Lattice constant c: calculated and measured

LiAlTe2 (P3m1)
- calculated, DFT (r2SCAN): 7.42 Å
- lab: 7.096 Å (single crystal, single-crystal X-ray diffraction)

SrAgSb (P63/mmc)
- calculated, DFT (r2SCAN): 8.688 Å
- calculated, DFT-PBEsol: 8.476 Å
- lab: 8.532 Å (diffraction)
- lab: 8.534 Å (single crystal, powder XRD)

Be2BO3F (R-3c)
- calculated, hybrid DFT (HSE06): 25.03 Å
- lab: 24.956 Å (153 K, diffraction)

scheelite-type ThGeO4
- calculated, DFT (r2SCAN): 11.55 Å
- lab: 11.54 Å (scheelite)
- lab: 11.531 Å (scheelite (α))
- lab: 11.537 Å (powder diffraction refinement)

Li8SnO6 (R-3)
- calculated, DFT-PBE: 15.44 Å
- calculated, DFT-PBEsol: 15.28 Å
- lab: 15.28 Å (X-ray diffraction)
- lab: 15.278 Å (neutron diffraction)
- lab: 15.267 Å (diffraction)

MgAu2Ga (P63/mmc)
- calculated, DFT (r2SCAN): 8.698 Å
- lab: 8.54 Å (297 K, diffraction)

LiAlTe2 (I-42d)
- calculated, DFT (r2SCAN): 11.83 Å
- calculated, hybrid DFT (HSE06): 11.82 Å
- calculated, DFT-PBE: 11.92 Å
- lab: 11.691 Å
- lab: 11.64 Å (single crystal, single-crystal X-ray diffraction)

Os2Al3 (I4/mmm)
- calculated, DFT-PBE: 14.26 Å
- calculated, DFT-PBEsol: 14.17 Å
- lab: 14.184 Å

TlF (P4/nmm)
- calculated, r2SCAN+rVV10: 6.131 Å
- lab: 6.123 Å (diffraction)

beta-Li3N (P63/mmc)
- calculated, hybrid DFT (HSE06): 6.248 Å
- calculated, DFT (LDA): 6.16 Å
- calculated, DFT (r2SCAN): 6.275 Å
- lab: 6.311 Å (powder, 293 K)
- lab: 6.31 Å (experimental value quoted from Beister et al. 1988)

layered LiVS2
- calculated, DFT (LDA): 6.102 Å
- lab: 6.138 Å
- lab: 6.138 Å (diffraction)

CaBe2Ge2-type LaNi2As2
- calculated, DFT-PBE: 9.487 Å
- calculated, DFT-PBEsol: 9.373 Å
- lab: 9.47 Å (tetragonal CaBe2Ge2-type, diffraction)